Simulation summary

[LAK] cubic GaMo4S8: spin moment of Mo = 0.19 μB
[optB86b-vdW] rock-salt LaTe [Fm-3m]: volume = 33.4 Å³/atom; vs experimental value: volume = 33.22 Å³/atom (diffraction)
[r2SCAN+D3] Cs2W3O9(TeO3) [P63]: static dielectric constant = 21.1
[HSE06] Pd3Pb [#221]: lattice constant a = 4.073 Å; vs experimental value: a = 4.022 Å (ordered Cu3Au type)